| crystal | space group | system | functional | result | expt. |
|---|---|---|---|---|---|
| 6H-SiC | P63mc | +1% uniaxial strain along [11-20], other dimensions held | HSE06@PBE | calculated energy band gap 2.86 eV | unstrained SiC (6H, P63mc): band gap 3.0 eV (UV-Vis-NIR transmission) |
| AuCuFe2As2 | No. 115 | - | GGA-PBE | density ρ 9.509 g cm⁻³; mean NN distance 2.491 Å; a-axis lattice constant 3.517 Å; c-axis length 7.372 Å; mean Fe-site bond distance (CN = 9) 2.638 Å | - |
| KAlHf2O6 | Fm-3m | - | GGA-PBE | average volume per atom 14.0 A^3/atom | - |
| ordered Si3.5Ge0.5C3 | No. 160 | - | rev-vdW-DF2 | ΔE_f -0.10 eV atom⁻¹ | - |